## rock-salt AgCl [Fm-3m], (001) surface, 10.9 Å film
GGA-PBEsol results
ionisation energy: 5.45 eV
expt.: AgCl (Fm-3m): ionisation energy = 6 eV (photoemission threshold)

## Bi$_2$S$_3$, atomically thin sheet
GGA-PBE results
remark: doubtful
directionally averaged hole effective mass (harmonic mean): 1.432 m₀

## RhCo$_3$Ru$_2$ [P3m1]
PET-OMat-S (machine-learned potential) results
bulk modulus K: 203 GPa

## W$_3$Ta$_2$Ti [P2/m], (100) facet, 8.4 Å thick
EAM (force field) results
specific surface energy: 2.81 J/m2

## CsGeBr$_2$Cl [Cm], (010) facet, 16.0 Å thick
r²SCAN results
average nearest-neighbor distance: 2.695 Å
height difference between the highest and lowest nuclei in the film: 15.21 Å
minimum interatomic distance: 2.324 Å

## Pb$_2$SnIn$_3$Na$_2$ [Pmmm]
PBE+D3(BJ) results
remark: doubtful: it includes the strain energy of another functional's geometry
energy relative to the composition-weighted average of Na$_2$In$_3$Pb$_3$ and Na$_2$In$_3$Sn$_3$ in their Pmmm forms: 2.075 meV per atom

## SrGe2 [P-3m1], (11-20) surface, 8.2 Å film
r²SCAN results
workfunction: 3.56 eV

## FeS [P4/nmm], sheet, 1 layer
PET-OMat-S (machine-learned potential) results
remark: doubtful: it includes the strain energy of another functional's geometry
E$_f$: -0.52 eV per atom

## GeSb2Se2Te2 [R3m]
HSE results
remark: doubtful: the step to a band edge, which was taken from another method's bands, may not hold here
calculated E$_g$^dir: 0.667 eV

## ordered Ga$_{0.5}$Al$_{0.5}$Sb [Cm], (010) facet, 8.8 Å thick
GGA-PBE results
specific surface energy: 0.49 J/m2

## GaAgCs$_2$F$_6$ [Fm$\bar{3}$m], (110) facet, 12.7 Å thick
PBE+D3 results
ionisation energy: 6.40 eV

## AlCuTe$_2$ [I$\bar{4}$2d], (110) facet, 4.2 Å thick
GGA-PBEsol results
specific surface energy: 0.36 J/m2

## β-Si$_3$N$_4$, (0001) facet, 7.3 Å thick
HSE06@PBE results
calculated band gap: 3.27 eV
expt.: bulk Si3N4 (amorphous): band gap = 5.0 eV (298 K)

## ordered InP$_{0.5}$As$_{0.5}$ [P$\bar{4}$m2], Si-for-As substitution (Si$_{\mathrm{As}}$), 1/8 substitution
GGA-PBE results
remark: doubtful
energy of substitution: 1.53 eV

## ordered Zr$_{0.25}$Ti$_{0.75}$Si$_{0.75}$Ge$_{0.25}$ [Pm], neutral Ti-on-Zr antisite defect (Ti$_{\mathrm{Zr}}$), 32-atom supercell, referenced to the pure elements
GGA-PBE results
defect formation energy: 0.31 eV

## NiPtTe$_2$ [R3m], neutral vacant Pt site (Va$_{\mathrm{Pt}}$), +1.5% biaxial strain in the (0001) plane, 28-atom supercell
rev-vdW-DF2 results
DOS within ~0.4 eV of E$_F$: 0.545 states/eV per atom

## 4H-SnS$_2$, atomically thin sheet, 2 monolayers
PBE+D3(BJ) results
calculated band gap: 1.45 eV
expt.: bulk SnS2 (4-layer polytype, P63mc): band gap = 2.22 eV (optical absorption)

## VScAs$_2$Br$_2$ [Pm]
rev-vdW-DF2 results
calculated band gap: 0.61 eV

## GeSi$_2$ [P$\bar{1}$]
GGA-PBE results
lattice parameter a: 3.940 Å
b lattice parameter: 6.813 Å
unit cell dimension c: 10.41 Å

## Sn$_2$CuAu [Pnnm], (100) facet, 10.5 Å thick
GGA-PBEsol results
workfunction: 4.55 eV

## ScBN2 [Pmc21]
GGA-PBEsol results
E$_f$: -1.15 eV per atom

## Al$_5$Co$_2$ [P6$_3$/mmc]
r²SCAN results
lattice parameter a: 7.605 Å
unit cell dimension c: 7.513 Å
expt.: a = 7.68, c = 7.61 Å (D8_11 type)

## 4H-CdI$_2$ [P6$_3$mc], atomically thin sheet, 2 monolayers
PBEsol+D3(BJ) results
directionally averaged hole effective mass (harmonic mean): 0.631 m₀

## IrNiSi2 [Pmc21]
LDA results
DOS within ~0.2 eV of E$_F$: 0.339 states/eV per atom